* SnS [#36]: PBE0 theoretical band gap 1.65 eV [lab value: SnS (phase not stated): band gap 1.1 eV (indirect, bulk)]
* Mo2Ag2Cu [I4mm], +2.4% uniaxial strain along [001]: LDA theoretical band gap 0.00 eV
* ZnPbF6 [R-3]: PBE0+SOC theoretical band gap 4.97 eV
* AlP [#136]: r2SCAN+D3(BJ) theoretical band gap 2.14 eV [lab value: AlP (zincblende, F-43m): band gap 2.45 eV (298 K, indirect)]
* SnSc2Mg [#123]: LAK theoretical band gap 0.00 eV
* PdIr2Zr [#123]: PBEsol+DMFT theoretical band gap 0.00 eV
* In2ScN3 [#164], ε_biax = -0.5% in the (0001) plane: SOGGA theoretical band gap 1.22 eV
* ZrSe [#187], cell parameters taken from ZrTe: HISS theoretical band gap 0.00 eV
* MoYC2 [#194], cell parameters taken from ScMoC2: PBEsol+DMFT theoretical band gap 0.00 eV
* NbTaY2O8 [#5]: LDA theoretical band gap 3.79 eV
* Cr2W [#69]: HSE06 theoretical band gap 0.00 eV
* ordered Zr0.5Ti0.5S3 [#6], [010], [001] shear strain component = +1.8%: LDA theoretical band gap 0.50 eV
* rock-salt ScS [#225], +3.6% axial strain in the [110] direction: r2SCAN-L theoretical band gap 0.00 eV [lab value: unstrained ScS (Fm-3m): band gap 0 eV (metallic, no gap)]
* Cd3ZnSb4P4 [#1]: PBEsol theoretical band gap 0.00 eV
* Al2S3 [#148]: HSE06 theoretical band gap 3.20 eV [lab value: Al2S3 (α, P61): band gap 4.1 eV (300 K)]
* PbHgCu2S2Te2 [#42]: WC theoretical band gap 0.00 eV
* Sr3BaCl4F4 [#107]: DD-r2SCANH theoretical band gap 7.59 eV
* MnAu2Ga [Fm-3m]: BLYP theoretical band gap 0.00 eV
* MnCd2I6 [#162]: HSE06 theoretical band gap 3.05 eV
* AuCa2P [#160]: GW (G0W0@r2SCAN) theoretical band gap 0.96 eV
* Zn2AuY3 [#123]: HISS theoretical band gap 0.00 eV
* InNi2F8 [#12]: r2SCAN (remark: not the ground state) theoretical band gap 0.00 eV
* PtHf [#129]: HSE06 theoretical band gap 0.00 eV
* In4TiSc3 [#139]: r2SCAN theoretical band gap 0.00 eV
* TiLi2TeO6 [#225]: mBJ theoretical band gap 2.78 eV [lab value: TiLi2TeO6 (Pnn2): band gap 3.67 eV]
* IrCoNb2 [#123]: PBEsol theoretical band gap 0.00 eV
* WTi3O8 [#71]: PBEsol theoretical band gap 0.00 eV
* SnMgF6 [#225]: LDA theoretical band gap 4.90 eV
* LiNbO3-type TiZnO3, -1.6% axial strain in the [1-100] direction: HSE06 theoretical band gap 4.52 eV [lab value: unstrained TiZnO3 (R-3): band gap 3.1 eV]
* SrAlF6 [Fm-3m], +3.6% biaxial strain in the (001) plane: HSE06 theoretical band gap 0.00 eV
* MgSc2Zr [P4mm]: sX-LDA theoretical band gap 0.00 eV
* Cd2K2SSe2 [#12]: optB88-vdW theoretical band gap 1.27 eV